Computed values

compound & space group & theory & result & experiment \\
\hline
alpha-Co & No. 194 & AM05 & longitudinal speed of sound 6.60 km/s; transverse speed of sound 3.63 km/s; Debye temperature 552 K & longitudinal speed of sound = 5.88 km/s (293 K), transverse speed of sound = 3.04 km/s, Debye temperature = 385 K (hexagonal, mean value) \\
EuZn2P2 & No. 164 & rev-vdW-DF2 & lattice constant a 4.063 Å; lattice constant c 6.801 Å & a = 4.086, c = 7.006 Å (single crystal, 293 K, single-crystal XRD) \\
gray As & - & PBEsol & lattice constant a 3.781 Å; lattice constant c 10.134 Å & a = 3.76, c = 10.555 Å (arsenic structure, 299 K, X-ray diffraction) \\
tetragonal MoSrO$_4$ & - & optB86b-vdW & calculated band gap 3.67 eV & - \\